crystal & symmetry & system & method & remark & result & lab value \\
\hline
In$_2$MnZnF$_6$ & Fm$\bar{3}$m & -2% uniaxial deformation along [110] & HSEsol & - & largest atomic spin magnetic moment 4.431 μB & - \\
MoPt$_3$NiSi$_7$ & Pmm2 & - & optPBE-vdW & - & cell volume per atom 16.2 Å³ per atom & - \\
BaPd2 & P6/mmm & - & DFT (PBEsol) & doubtful & mean Fermi speed 4.684 10⁵ m/s & - \\
Mg$_2$PbHg$_4$Se$_7$ & R3m & 2 GPa & PET-OMat-S (machine-learned potential) & - & cell volume per atom 29.5 Å³ per atom & - \\
MoGe$_2$ & P6$_2$22 & (0001) biaxial strain, ε = -1.5% & r²SCAN0 & - & cell volume per atom 14.3 Å³ per atom & unstrained MoGe2 (Pnma): volume = 15.65 Å³/atom (diffraction) \\
ordered Ga$_{0.25}$Sc$_{0.25}$Al$_{0.5}$N & I$\bar{4}$m2 & - & HSE06 hybrid DFT & - & mass density 4.965 g/cm³; mean nearest-neighbour (NN) spacing 2.020 Å; cell length a 4.259 Å; unit cell dimension c 8.285 Å; ⟨d$_{NN}$⟩ (Ga site, 6-fold coordination) 2.133 Å & - \\
LuNi$_4$Ga$_2$Al & R$\bar{3}$m & - & HISS & - & cell volume per atom 13.7 Å³ per atom & - \\
ordered Hf$_{0.5}$Zr$_{0.5}$Sb$_{0.5}$P$_{0.5}$ & P$\bar{6}$m2 & in the HfZrAsP lattice & PET-MAD-S 1.6 (machine-learned potential) & - & elastic constant C$_{44}$ 165.3 GPa; Poisson's ratio ν$_H$ in the Hill approximation 0.272; polycrystalline P-wave velocity 5.521 km s⁻¹; speed of sound (shear waves, polycrystal) 3.091 km s⁻¹; elastic-constant Debye temperature T$_D$ 383.6 K & - \\
Nb$_7$Mo & P4/mmm & - & r²SCAN+D3(BJ) & - & cell volume per atom 17.4 Å³ per atom & - \\
tetragonal rutile VO$_2$ & - & +3.6% [110]/[001] shear strain & PBEsol+DMFT & - & computed E$_g$ 0.00 eV & unstrained VO2 (phase not stated): band gap = 0.6 eV (approximate value) \\
Cd$_6$SnS$_3$Se$_4$ & Cm & (001) biaxial strain, ε = -2% & r2SCAN meta-GGA & - & D(E) averaged from about 0.4 eV below to about 0.4 eV above E$_F$ 0.049 states/eV per atom; strain energy 7.303 meV atom⁻¹; mean in-plane stress σ$_∥$ (positive = tensile) -2.495 GPa & - \\
PbMn$_2$F$_6$ & P$\bar{3}$1m & - & DFT (PBEsol) & - & cell volume per atom 15.3 Å³ per atom & - \\